rVV10 gives massicot (PbO) (biaxial ε_∥ = +1%, (100) plane) an average volume per atom of 20 Å^3/atom. Measurements on unstrained PbO (Pbcm) find a volume of 19.22 Å³/atom (diffraction).
r2SCAN meta-GGA predicts that rhombohedral KSmSe2 in #166 (under an applied pressure of 1.5 GPa) has an average volume per atom of 30 Å^3/atom.
GFN1-xTB (tight binding) predicts that cubic BAs has an average volume per atom of 13 Å^3/atom. In experiments on BAs (F-43m), the volume is 13.63 Å³/atom (diffraction).
DFT (PBEsol) gives Na2CsNbO4 in I-42m (-2% biaxial strain in the (001) plane) an average volume per atom of 17 Å^3/atom.